{"formula": "AlSnF5", "sg": "#19", "xc": "r2SCAN meta-GGA", "V/N [Å^3/atom]": 13.4}
{"formula": "K2Na2ZnAs2", "sg": "#166", "xc": "r2SCAN+rVV10", "V/N [Å^3/atom]": 30.9}
{"formula": "RaO (radium oxide)", "sg": "#194", "xc": "r2SCAN meta-GGA", "V/N [Å^3/atom]": 22.7}
{"formula": "Sc5Pt2Au3Sn3Bi2", "sg": "#44", "xc": "HSE06 hybrid DFT", "V/N [Å^3/atom]": 22.6}
{"formula": "Pb2SiO4", "sg": "P21/c", "xc": "B3LYP", "V/N [Å^3/atom]": 16.6, "expt.": "Pb2SiO4 (C2): volume 16.01 Å³/atom (diffraction)"}
{"formula": "LaSbSiO6", "sg": "#149", "xc": "HSE06 hybrid DFT", "V/N [Å^3/atom]": 12.6}
{"formula": "ScWB4", "sg": "#55", "xc": "HSE06 hybrid DFT", "V/N [Å^3/atom]": 9.8}
{"formula": "Sr2YN2", "sg": "#164", "xc": "r2SCAN meta-GGA", "V/N [Å^3/atom]": 22.5}
{"formula": "K4Zn2Sn12Ge9", "sg": "P42/mmc", "xc": "r2SCAN meta-GGA", "V/N [Å^3/atom]": 28.7}
{"formula": "CuAlGe2P4", "sg": "#121", "xc": "HSE06+D3", "V/N [Å^3/atom]": 18.8}
{"formula": "2H-MoTe2", "sg": "P63/mmc", "xc": "r2SCAN+D4", "V/N [Å^3/atom]": 25.9, "expt.": "volume 24.96 Å³/atom (diffraction)"}
{"formula": "Ti3Mn2NiSb3", "sg": "#44", "xc": "r2SCAN meta-GGA", "V/N [Å^3/atom]": 18.5}
{"formula": "KCoO2", "sg": "#166", "xc": "r2SCAN+U", "V/N [Å^3/atom]": 11.0, "expt.": "KCoO2 (P4/nmm): volume 14.36 Å³/atom (diffraction)"}
{"formula": "Sc6ZrTe9", "sg": "#162", "xc": "r2SCAN meta-GGA", "V/N [Å^3/atom]": 28.1}
{"formula": "Zr4SeS3", "sg": "#187", "xc": "r2SCAN meta-GGA", "V/N [Å^3/atom]": 18.4}
{"formula": "HP-Bi2O3", "sg": "P31c", "xc": "r2SCAN meta-GGA", "V/N [Å^3/atom]": 16.1, "expt.": "Bi2O3 (P-421c): volume 16.88 Å³/atom (diffraction)"}
{"formula": "monoclinic barium bismuth oxide", "sg": "#12", "xc": "HSEsol", "V/N [Å^3/atom]": 16.0, "expt.": "volume 16.35 Å³/atom (diffraction)"}
{"formula": "Ni5Al6O14", "sg": "Pmma", "xc": "r2SCAN meta-GGA", "V/N [Å^3/atom]": 9.4}
{"formula": "YCrB4", "sg": "#55", "xc": "r2SCAN+rVV10", "V/N [Å^3/atom]": 9.8, "expt.": "volume 9.87 Å³/atom (diffraction)"}
{"formula": "Rh2O3 (dirhodium trioxide)", "sg": "#206", "xc": "HSE06 hybrid DFT", "V/N [Å^3/atom]": 10.7}
{"formula": "TmSiO", "sg": "#186", "xc": "r2SCAN meta-GGA", "V/N [Å^3/atom]": 16.4}
{"formula": "RuWN2", "sg": "#194", "xc": "r2SCAN+rVV10", "V/N [Å^3/atom]": 10.0}
{"formula": "Ba(BrO3)2 (barium bromate)", "sg": "#205", "xc": "r2SCAN+rVV10", "V/N [Å^3/atom]": 17.6, "expt.": "Ba(BrO3)2 (C2/c): volume 17.99 Å³/atom (diffraction)"}
{"formula": "Zn2I3Br3", "sg": "#5", "xc": "r2SCANh", "V/N [Å^3/atom]": 37.6}
{"formula": "HoIr3B2", "sg": "#191", "xc": "r2SCAN meta-GGA", "V/N [Å^3/atom]": 13.3}
{"formula": "HgIn4As5", "sg": "I-4", "xc": "r2SCAN meta-GGA", "V/N [Å^3/atom]": 28.4}
{"formula": "Bi2ThO4F2", "sg": "#15", "xc": "r2SCAN meta-GGA", "V/N [Å^3/atom]": 15.8}
{"formula": "Zn3In2F8", "sg": "C2/m", "xc": "r2SCAN+rVV10", "V/N [Å^3/atom]": 16.5}
{"formula": "Tl5VO5", "sg": "#1", "xc": "r2SCAN+rVV10", "V/N [Å^3/atom]": 20.0}
{"formula": "SrGa4Al8O19", "sg": "#194", "xc": "r2SCAN meta-GGA", "V/N [Å^3/atom]": 9.6}
{"formula": "ZnSi2PN5", "sg": "#4", "xc": "r2SCAN meta-GGA", "V/N [Å^3/atom]": 10.7}
{"formula": "Mg4Pd5Sn4", "sg": "P-43m", "xc": "DFT (PBEsol)", "V/N [Å^3/atom]": 19.3}